- GaSc5N6 (P-6m2), +3% uniaxial strain along [0001]: PET-OMat-S (machine-learned potential) volume per atom 13.5 Å³/atom
- SnF4 (I4/mmm), ε_biax = -1.6% in the (001) plane: PET-OMAD-S+D3(BJ) (machine-learned potential) volume per atom 12.7 Å³/atom [experiment: unstrained SnF4 (I4/mmm): volume = 13.01 Å³/atom (diffraction)]
- In5ScN6 (P31m): r²SCAN+D3(BJ)-ATM volume per atom 15.3 Å³/atom
- Pd, pressure: 7.5 GPa: DFT (r2SCAN) volume per atom 14.4 Å³/atom [experiment: Pd (Fm-3m) at ambient pressure: volume = 14.75 Å³/atom (diffraction)]
- Ge8SSe5Te2 (Pm): rev-vdW-DF2 volume per atom 24.4 Å³/atom
- In2GeSiO7 (Cm): DFT-PBE volume per atom 12.9 Å³/atom
- Ir2Si (P6_3/mmc), pressure: 20 GPa: AM05 volume per atom 12.7 Å³/atom
- AsAlO3 (R3m): SevenNet-l3i5+D3(BJ) (machine-learned potential) volume per atom 11.3 Å³/atom
- CdZnO2 (P3m1), -1.2% biaxial strain in the (0001) plane: DFT-PBEsol volume per atom 13.7 Å³/atom
- CoFePdNi5 (P4/mmm): DFT-PBE volume per atom 11.7 Å³/atom
- In8P7As (Cm): GFN1-xTB (tight binding) volume per atom 26.8 Å³/atom
- Ta2O5 (Pmmn), ε_biax = -2% in the (100) plane: DFT-PBE volume per atom 13.8 Å³/atom [experiment: unstrained Ta2O5 (Pmmm): volume = 12.73 Å³/atom (diffraction)]
- HfAg (P4/nmm): DFT (r2SCAN) volume per atom 19.2 Å³/atom
- pyrochlore Cd2Sb2O7, [001] axis strained uniaxially by +3%: DFT-PBEsol volume per atom 12.7 Å³/atom
- GeSiO4 (P2_1/c): DFT-PBE volume per atom 8.9 Å³/atom
- MnFe2Co2Ni7 (Pmmm), -1% biaxial strain in the (001) plane: DFT-PBE volume per atom 11.1 Å³/atom
- LiPt (Pm-3m): DFT-PBE volume per atom 12.8 Å³/atom [experiment: LiPt (P-6m2): volume = 13.62 Å³/atom (diffraction)]
- Sc2NbVAl4Sb4 (C222), ε_biax = +1.6% in the (010) plane: MACE-MPA-0 (machine-learned potential) volume per atom 20.2 Å³/atom
- Sn3P4 (P6_3/m): PET-OMAD-S (machine-learned potential) volume per atom 28.6 Å³/atom
- FeCoPt (Imm2), +2% uniaxial strain along [010]: EAM (force field) volume per atom 12.1 Å³/atom
- Sc3Si2N3O4 (I-4m2), at 10 GPa: DFT-PBEsol volume per atom 9.0 Å³/atom
- Sn3Al (P4/mmm): DFT (LDA) (remark: doubtful: it relaxed to a cell whose proportions differ from the given one's by over 8%) volume per atom 23.5 Å³/atom
- hexagonal WO3 (P6/mmm), -0.8% uniaxial strain along [0001]: PET-OMAD-S (machine-learned potential) volume per atom 14.9 Å³/atom [experiment: unstrained WO3 (P6/mmm): volume = 14.99 Å³/atom (diffraction)]
- Mg2Cu4S3Se3 (P3m1): DFT (r2SCAN) volume per atom 20.4 Å³/atom